Computed values

| Compound | Symmetry | Case | experiment | Theory | Remark | Result |
|---|---|---|---|---|---|---|
| Hf2Se6V | - | isolated sheet, in-plane εxx = εyy = +0.5% | - | WC | - | theoretical band gap 0.00 eV |
| SrNi2Ge2 | I4/mmm | +2% uniaxial strain along [001] | - | PBE | - | mean transverse strain -0.539 % |
| Al2InO6Sc | R32, No. 155 | R32-ordered, unlike-pair fraction 100% | - | MACE-MPA-0 (machine-learned potential) | - | formation energy -2.84 eV/atom |
| C5Ta4V | R-3m, No. 166 | - | - | PET-OMAD-S (machine-learned potential) | without LO-TO splitting | highest zone-center phonon 691 cm-1 |
| BrIPb | P3m1, No. 156 | biaxially strained by +1.6% in the (0001) plane | - | r2SCANh | - | theoretical band gap 3.23 eV |
| YTaO4 | P-4m2 | - | - | PBEsol | - | hole mass (harmonic mean over directions) 1.335 m_e |
| BiSbS3 | R3m | - | - | PBE+D3(BJ) | without LO-TO splitting | highest zone-center phonon 275 cm-1 |
| O2PbSn | Pma2, No. 28 | - | - | LDA (VWN) | - | theoretical smallest direct gap 1.800 eV |
| Rb2InFeF6 | Fm-3m | - | - | r2SCAN | - | magnetic moment 0.00 μB/atom |
| AlB2InP4 | R3m, No. 160 | - | - | PET-MAD-S 1.6 (machine-learned potential) | - | elastic constant C44 43.20 GPa; Poisson's ratio (Hill average) 0.266; Vickers hardness (empirical estimate) 8.167 GPa; longitudinal speed of sound in a polycrystal 6.946 km/s; transverse speed of sound in a polycrystal 3.922 km/s; elastic Debye temperature 505.5 K |
| CoMo2NiP2 | P-62m, No. 189 | at 6 GPa | - | PBE | - | density of states within about 0.4 eV of the Fermi level 0.616 states/eV per atom |
| AsLi6NbO8 | P2, No. 3 | [010] axis strained uniaxially by +1% | - | PBEsol | - | longest distance from Li to its first shell of neighbours 2.522 Å; mean transverse strain -0.241 % |
| BSi2Ti6 | P-62m, No. 189 | - | volume 14.86 Å³/atom (diffraction) | PBE | - | volume 14.7 Å³/atom |
| Al3Ge2 | P4/mbm, No. 127 | - | - | r2SCAN | - | volume 17.5 Å³/atom |
| Ag2H6Li | P321, No. 150 | - | - | SevenNet-0 (machine-learned potential) | doubtful: it relaxed to a cell whose proportions differ from the given one's by over 8% | lowest optical phonon at the zone centre (negative if imaginary) -592.3 cm⁻¹ |
| AlP3Sb2 | P-6m2, No. 187 | - | - | WC | - | density of states within about 0.2 eV of the Fermi level 0.300 states/eV per atom |
| Mo3ReS8 | Imm2, No. 44 | shear strain of +1.8% between the [001] and [010] directions | - | PBE | - | density of states within about 0.4 eV of the Fermi level 0.238 states/eV per atom |
| Fe5Li2Na6O10 | Cm, No. 8 | - | - | r2SCAN | - | magnetic moment 0.78 μB/atom |
| O6Sr2TiZr | P4/mmm, No. 123 | - | - | HSE06 | - | theoretical band gap 3.83 eV |
| CdZn3SSe3 | R3m | +2% uniaxial strain along [1-100] | - | LDA | - | hole mass (harmonic mean over directions) 0.237 m_e; energy relative to the unstrained cell 1.975 meV/atom; uniaxial stress, positive in tension 1.522 GPa |
| Li3P | P6/mmm | - | - | PBE | - | hole mass (harmonic mean over directions) 0.675 m_e |
| HfN3NbTi | P3m1, No. 156 | - | - | PET-OMat-S (machine-learned potential) | - | elastic constant C44 173.7 GPa; Poisson's ratio (Hill average) 0.293; longitudinal speed of sound in a polycrystal 6.842 km/s; transverse speed of sound in a polycrystal 3.700 km/s; elastic Debye temperature 556.1 K |
| NaYF4 | R-3m | - | - | SevenNet-0 (machine-learned potential) | - | volume 14.4 Å³/atom |
| Cu5FeSe6 | P3m1, No. 156 | - | - | PBE | - | density of states within about 0.4 eV of the Fermi level 0.595 states/eV per atom; spin polarisation near the Fermi level -22.03 %; largest spin moment on one atom 1.587 μB |
| ClGa2P | P-6m2, No. 187 | - | - | rev-vdW-DF2 | - | density 2.977 g/cm³; mean distance to the nearest neighbour 2.475 Å; lattice constant a 3.856 Å; lattice constant c 17.84 Å; mean distance from the Ga site to its 3 nearest neighbours 2.475 Å |
| Au2P3 | C2/m, No. 12 | at 4.5 GPa | Au2P3 (C2/m): a = 5.863, b = 14.439, c = 4.674 Å (X-ray diffraction, on the paper's own axes) | PBE | - | lattice constant a 5.838 Å; lattice constant b 14.45 Å; lattice constant c 4.654 Å; density 8.713 g/cm³; mean distance to the nearest neighbour 2.250 Å; shortest distance from Au to its first shell of neighbours 2.333 Å |
| Co3Fe | Pm-3m, No. 221 | - | - | SCAN | - | volume 10.9 Å³/atom |
| AsIn2P | P-4m2, No. 115 | - | - | GFN1-xTB (tight binding) | - | shear modulus (Hill average) 19.07 GPa; Young's modulus (Hill average) 51.74 GPa; elastic constant C11 90.74 GPa; elastic constant C12 38.96 GPa; elastic constant C13 51.27 GPa; elastic constant C33 77.40 GPa |
| BiSmCuO4 | I4mm | +2.4% uniaxial strain along [100] | - | PBE | - | density of states within about 0.2 eV of the Fermi level 0.735 states/eV per atom; spin polarisation near the Fermi level 86.48 %; largest spin moment on one atom 4.948 μB; energy relative to the unstrained cell 3.150 meV/atom; uniaxial stress, positive in tension 3.077 GPa |
| O6SnSr2Zr | I4/m, No. 87 | - | - | rSCAN | - | electron effective mass 0.52 m_e |
| WCo | P-6m2 | - | - | SevenNet-0 (machine-learned potential) | - | shear modulus (Hill average) 65.25 GPa; Young's modulus (Hill average) 184.2 GPa; elastic constant C11 428.8 GPa; elastic constant C12 352.1 GPa; elastic constant C13 258.6 GPa; elastic constant C33 541.2 GPa |
| ZrTi6N7 | R-3m | - | - | LDA | - | density of states within about 0.4 eV of the Fermi level 0.417 states/eV per atom |